[PBEsol] hexagonal platinum nickel silicide PtNiSi (P63/mmc): mean atomic volume = 12.4 A^3/atom
[PBEsol] trigonal tin germanide SnGe3 (P3m1), ε_[0001] = -1.2%, uniaxial: mean atomic volume = 25.5 A^3/atom
[PBE+D3(BJ)] tetragonal N2 Se2 V1 W1 (P4/mmm): mean atomic volume = 14.0 A^3/atom
[SevenNet-0 (machine-learned potential)] CuPt-ordered InGaSb2 (R3m), ε_[0001] = +1.2%, uniaxial: mean atomic volume = 33.4 A^3/atom
[PBE] theta-Al2O3: mean atomic volume = 9.7 A^3/atom; vs experiment: volume 9.37 Å³/atom (diffraction)
[r²SCAN+D3(BJ)] orthorhombic Cd1 Mg4 S1 Se4 (Imm2): mean atomic volume = 25.6 A^3/atom
[SevenNet-l3i5 (machine-learned potential)] hcp Rb: mean atomic volume = 91.4 A^3/atom; vs experiment: Rb (Im-3m): volume 88.70 Å³/atom (90 K, diffraction)
[PET-OMat-S (machine-learned potential)] Ru2PtNi (P4/mmm), -1.2% uniaxial strain along [100]: mean atomic volume = 13.5 A^3/atom
[PBE+D3(BJ)] tetragonal lithium bismuth oxide LiBiO2 (P4mm): mean atomic volume = 13.8 A^3/atom; vs experiment: LiBiO2 (Ibam): volume 14.51 Å³/atom (diffraction)
[LAK] B2 CaCd (Pm-3m): mean atomic volume = 29.5 A^3/atom
[SevenNet-l3i5 (machine-learned potential)] Sr2HfSnO6 (I4/m): mean atomic volume = 13.8 A^3/atom
[PBEsol] tetragonal barium hafnium lead oxide Ba2HfPbO6 (P4/mmm): mean atomic volume = 15.0 A^3/atom
[PET-MAD-S 1.6 (machine-learned potential)] Ti (P6/mmm): mean atomic volume = 17.1 A^3/atom; vs experiment: Ti (P63/mmc): volume 17.66 Å³/atom (diffraction)
[LDA] trigonal Pd2 S1 Se1 Te2 (P3m1), P3m1 configuration, 50% heteroatomic pairs: mean atomic volume = 20.1 A^3/atom
[PET-MAD-S 1.6 (machine-learned potential)] In3Ga2AlSb6 (Cm): mean atomic volume = 32.0 A^3/atom
[PBEsol] NaTlZn2F6 (Pmm2), at 5 GPa: mean atomic volume = 12.7 A^3/atom
[revPBE+D3(BJ)] tetragonal zinc chloride ZnCl2 (P42/nmc): mean atomic volume = 23.5 A^3/atom; vs experiment: ZnCl2 (P21/c): volume 25.10 Å³/atom (diffraction)
[PW91] lambda-Ta2O5, at 10 gigapascals: mean atomic volume = 12.0 A^3/atom; vs experiment: Ta2O5 (Pmmm) at ambient pressure: volume 12.73 Å³/atom (diffraction)
[PBEsol] tetragonal indium gallium aluminum nitride InGaAl2N4 (P-42m): mean atomic volume = 11.8 A^3/atom
[GFN1-xTB (tight binding)] trigonal C8 Nb1 Si7 (P3m1): mean atomic volume = 11.6 A^3/atom
[PBE+D3(BJ)] rhombohedral Bi2 Mn1 Se2 Te2 (R3m), under biaxial strain of -1% in the (0001) plane: mean atomic volume = 27.6 A^3/atom
[PBEsol] trigonal hafnium tungsten molybdenum nitride HfW3Mo2N6 (P-3m1): mean atomic volume = 10.1 A^3/atom
[LDA] monoclinic tantalum niobium phosphide TaNb3P4 (C2), ε_[100] = -1%, uniaxial: mean atomic volume = 15.2 A^3/atom
[PBEsol] orthorhombic Cu1 In1 S1 Se1 (Pmm2), ε_[100] = -0.75%, uniaxial: mean atomic volume = 22.4 A^3/atom
[LDA] orthorhombic strontium zirconium titanium oxide Sr3ZrTi2O9 (Cmmm), under biaxial strain of -2.25% in the (001) plane: mean atomic volume = 11.9 A^3/atom
[GFN1-xTB (tight binding)] cubic Ag (Im-3m): mean atomic volume = 19.1 A^3/atom; vs experiment: Ag (Fm-3m): volume 17.06 Å³/atom (diffraction)
[GFN1-xTB (tight binding)] monoclinic C1 Si1 (Cm): mean atomic volume = 11.5 A^3/atom; vs experiment: C1 Si1 (R3m): volume 10.33 Å³/atom (diffraction)
[PBE] CdS (P63mc), at 1.5 GPa: mean atomic volume = 25.5 A^3/atom; vs experiment: CdS (F-43m) at ambient pressure: volume 24.81 Å³/atom (diffraction)
[MS2] Si2GeSn (P-4m2): mean atomic volume = 24.1 A^3/atom
[LDA] CoNi4Si10 (I4/m), at 10 GPa: mean atomic volume = 12.0 A^3/atom
[PBE] orthorhombic zirconium titanium nitride Zr3TiN4 (Pmmm), under biaxial strain of +1.6% in the (010) plane: mean atomic volume = 11.9 A^3/atom
[PET-MAD-S 1.6 (machine-learned potential)] cubic C1 N3 Ti4 (Pm-3m): mean atomic volume = 9.7 A^3/atom